crystal, space group, system, method, result, experiment
monoclinic Ti6CN5, C2/m, -, r2SCAN, incompressibility 288 GPa, -
1T-titanium ditelluride, P-3m1, (10-1-1) facet, r2SCAN, WF 5.26 eV, "TiTe2 (1T-CdI2 type, P-3m1): work function = 5.5 eV ((001) face, very-low-energy electron diffraction)"
HgWO4, C2/c, -, HSE06, theoretical min. direct gap 4.01 eV, -
tetragonal LaSnO, P4/nmm, (101) facet, PBEsol, surface energy per unit area 0.69 J m⁻², -
Mg3ZnS4, Pmn21, -, r2SCAN, crystal density 2.53 g/cm³; energy above the convex hull of competing phases 26 meV/atom; cohesive energy Ec 3.78 eV atom⁻¹, -
hexagonal LuInO3, P63cm, -, HSE06, theoretical min. direct gap 3.55 eV, -
trigonal NaIr2O6, P-31m, -, r2SCAN, incompressibility 66 GPa, -
tetragonal CaAgF4, I4/mcm, -, r2SCAN, crystal density 4.53 g/cm³; energy above the convex hull of competing phases -12 meV/atom; cohesive energy Ec 4.21 eV atom⁻¹, -
hexagonal LaAgPb, P63mc, -, r2SCAN, ΔHf -0.62 eV atom⁻¹, -
tetragonal Be5Te3Se2, I-4m2, -, HSE06, theoretical min. direct gap 2.71 eV; theoretical electronic band gap Eg with SOC included 2.36 eV, -
hexagonal BaPd3Cu2, P6/mmm, -, PBEsol, incompressibility 113 GPa, -
orthorhombic Tb3GaO6, Cmc21, -, r2SCAN, incompressibility 154 GPa, -